DFT results

| formula | symmetry | theory | resistivity at 300 K [μΩ cm] | experiment |
|---|---|---|---|---|
| MgRhH2 | #123 | DFT (r2SCAN) | 6.3 | - |
| LaCu3Al2 | #65 | DFT (r2SCAN) | 15.9 | - |
| Nb2AsP | #187 | DFT-PBEsol | 23.3 | - |
| LiYCu2Ga2 | #65 | DFT (r2SCAN) | 21.9 | - |
| Na2PtH2 | #71 | DFT (r2SCAN) | 35.6 | - |
| PdBe4Cd | F-43m | DFT (r2SCAN) | 9.1 | - |
| Sc2TcAu | #123 | DFT (r2SCAN) | 13.9 | - |
| BaMg2PbSn | #129 | DFT (r2SCAN) | 25.5 | - |
| MgCu2-type LaAl2 | - | DFT (r2SCAN) | 49.8 | - |
| Li4PdH4 | #139 | DFT-PBEsol | 24.4 | - |
| Hf2S | #194 | DFT-PBEsol | 42.3 | - |
| Zr2S | #194 | DFT (r2SCAN) | 51.2 | - |
| Ti6BeTe2 | #189 | DFT (r2SCAN) | 138.4 | - |
| AcPdSi3 | #107 | DFT (r2SCAN) | 16.8 | - |
| K2Cd2SnP | #99 | DFT (r2SCAN) | 34.3 | - |
| NaRu2P2 | I4/mmm | DFT-PBEsol | 29.2 | - |
| C15 CaRh2 | - | DFT (r2SCAN) | 74.9 | - |
| BaNiSn3 | #107 | DFT-PBEsol | 19.3 | - |
| BaCuZnAs2 | I-4m2 | DFT-PBEsol | 42.5 | - |
| Sc2InH2 | #139 | DFT (r2SCAN) | 20.5 | - |
| Sc4GeAs3 | #221 | DFT (r2SCAN) | 19.6 | - |
| C15 CaAl2 | - | DFT-PBEsol | 10.4 | - |
| Sr2PtH4 | #139 | DFT-PBEsol | 30.5 | - |
| PdRhO2 delafossite | - | DFT (r2SCAN) | 13.5 | resistivity = 10 μΩ cm (in the basal plane, 300 K, ion-beam-patterned bar) |
| CsAu2Ga | #166 | DFT-PBEsol | 51.8 | - |
| CaBeAl3 | #107 | DFT-PBEsol | 9.3 | - |
| NaPdSb | #63 | DFT-PBEsol | 149.9 | - |
| Heusler ScNi2Al | - | DFT-PBEsol | 13.0 | - |
| KLaGe4 | #164 | DFT-PBEsol | 59.1 | - |
| YbHgSn | #186 | DFT (r2SCAN) | 41.3 | - |
| Li3Ni2Si2 | #166 | DFT-PBEsol | 8.5 | - |
| ScCoGeH | #129 | DFT-PBEsol | 27.8 | - |